tetragonal YC2 (space group I4/mmm), at 6 GPa by SevenNet-0 (machine-learned potential) → cell volume per atom 13.4 Å³/atom [expt.: YC2 (I4/mmm) at ambient pressure: volume = 13.95 Å³/atom (diffraction)]
L11 NiCu (space group No. 166) by EAM (force field) → cell volume per atom 11.3 Å³/atom
AuCuSn$_{2}$ (space group No. 164) by DFT-PBE → cell volume per atom 21.5 Å³/atom
ZrPt$_{3}$ (space group No. 194) by PW91 → cell volume per atom 16.7 Å³/atom [expt.: ZrPt3 (Pm-3m): volume = 15.88 Å³/atom (diffraction)]
rock salt BaSe (space group No. 225), (001) biaxial strain, ε = -0.5% by PET-MAD-S 1.6 (machine-learned potential) → cell volume per atom 36.2 Å³/atom [expt.: unstrained BaSe (Fm-3m): volume = 35.94 Å³/atom (diffraction)]
dolomite CaMgC2O6 (space group R-3) by DFT-PBE → cell volume per atom 11.1 Å³/atom [expt.: volume = 10.69 Å³/atom (diffraction)]
ordered Hf$_{0.5}$Ti$_{0.5}$N (space group No. 160) by DFT-PBEsol → cell volume per atom 13.1 Å³/atom
rock salt TiC (space group No. 225), (001) biaxial strain, ε = +1.6% by DFT-r2SCAN → cell volume per atom 10.4 Å³/atom [expt.: unstrained TiC (Fm-3m): volume = 10.13 Å³/atom (diffraction)]
W2RhAl5 (space group P4/mmm) by DFT-PBEsol → cell volume per atom 14.7 Å³/atom
tetragonal CrB by DFT-PBE → cell volume per atom 8.3 Å³/atom [expt.: CrB (Cmcm): volume = 8.55 Å³/atom (diffraction)]
CaCu5-type YCu$_{5}$ by DFT-PBEsol → cell volume per atom 14.3 Å³/atom [expt.: volume = 14.76 Å³/atom (diffraction)]
NaCl-type LaAs by PET-OMAD-S (machine-learned potential) → cell volume per atom 28.9 Å³/atom [expt.: volume = 29.09 Å³/atom (diffraction)]
Mo by DFT-PBEsol → cell volume per atom 15.4 Å³/atom [expt.: volume = 15.58 Å³/atom (diffraction)]
HfPtSi (space group No. 216), (111) biaxial strain, ε = -0.75% by rSCAN → cell volume per atom 18.4 Å³/atom [expt.: unstrained HfPtSi (Pnma): volume = 15.91 Å³/atom (diffraction)]
CuS2 (space group Pa-3) by DFT-PBE → cell volume per atom 16.4 Å³/atom [expt.: volume = 16.17 Å³/atom (diffraction)]
AlAs, (001) biaxial strain, ε = -1.5% by DFT-PBEsol → cell volume per atom 22.5 Å³/atom [expt.: unstrained AlAs (F-43m): volume = 22.67 Å³/atom (diffraction)]
ordered W$_{0.5}$Mo$_{0.5}$Si$_{2}$ (space group No. 65) by DFT-r2SCAN → cell volume per atom 13.4 Å³/atom
zinc blende MgS by DFT-PBE → cell volume per atom 23.1 Å³/atom [expt.: MgS (Fm-3m): volume = 17.61 Å³/atom (diffraction)]
Li$_{8}$PbO$_{6}$ (space group No. 148) by DFT (LDA) → cell volume per atom 9.1 Å³/atom [expt.: volume = 9.24 Å³/atom (diffraction)]
chalcopyrite GaP$_{0.5}$As$_{0.5}$ (space group No. 122) by DFT-PBEsol → cell volume per atom 21.3 Å³/atom
Ba$_{2}$N (space group No. 166), (0001) biaxial strain, ε = +1.2% by MACE-MPA-0 (machine-learned potential) → cell volume per atom 36.5 Å³/atom [expt.: unstrained Ba2N (R-3m): volume = 35.03 Å³/atom (293 K, diffraction)]
AuAg2In (space group P-3m1) by PBEsol+D3(BJ) → cell volume per atom 17.4 Å³/atom
YZn (space group R-3m) by optB88-vdW → cell volume per atom 22.4 Å³/atom [expt.: YZn (Pm-3m): volume = 22.90 Å³/atom (diffraction)]
TiN, -2.4% [110] uniaxial strain by DFT-r2SCAN → cell volume per atom 9.4 Å³/atom [expt.: unstrained TiN (Fm-3m): volume = 9.51 Å³/atom (diffraction)]